DFT results

Calculations on ordered In0.75Al0.25N (space group P3m1, No. 156) with HSEsol yield a calculated energy band gap of 1.12 eV.

With TPSS, we obtain for B20 RuGe a calculated energy band gap of 0.15 eV. In experiments on RuGe (P213), the band gap is 0.15 eV (B20 cubic, ceramic, electrical resistivity).

With DFT-PBEsol, we obtain for Cu2OSe (space group P-4m2, No. 115) a calculated energy band gap of 0.00 eV.

Calculations on HgZnSTe (space group P3m1) (+0.75% biaxial strain in the (0001) plane) with hybrid DFT (HSE06) yield a calculated energy band gap of 0.59 eV.

With DFT (r2SCAN), we obtain for scandium yttrium aluminum oxide (ScY2AlO6) (space group Cm, No. 8) a calculated energy band gap of 4.35 eV.

Calculations on ordered CdSe0.5Te0.5 (space group P3m1, No. 156) with HSE06+D4+SOC yield a calculated energy band gap of 0.77 eV.

With vdW-DF-C09, we obtain for LuAg2In (space group Fm-3m) a calculated energy band gap of 0.00 eV.

Calculations on rock salt SrTe with PBE+D3 yield a calculated energy band gap of 1.67 eV. Experiment gives SrTe (Fm-3m) a smallest direct gap of 3.6 eV (optical spectroscopy).

Calculations on TaNbC2 (space group Fd-3m) with DFT (LDA) yield a calculated energy band gap of 0.00 eV.

Calculations on Ti2CN (space group P4/mmm, No. 123) (uniaxial strain ε = -1.6% along [100]) with DFT-PBEsol yield a calculated energy band gap of 0.00 eV.

With PBE+SOC, we obtain for ZrTiN2 (space group P-6m2) a calculated energy band gap of 0.00 eV.

Calculations on Sb2Te3 (space group Pnma) with r2SCAN0 (remark: doubtful: the k-points may have missed a band edge, or a crossing of bands) yield a calculated energy band gap of 1.45 eV. Measurements on Sb2Te3 (R-3m) find a band gap of 0.28 eV.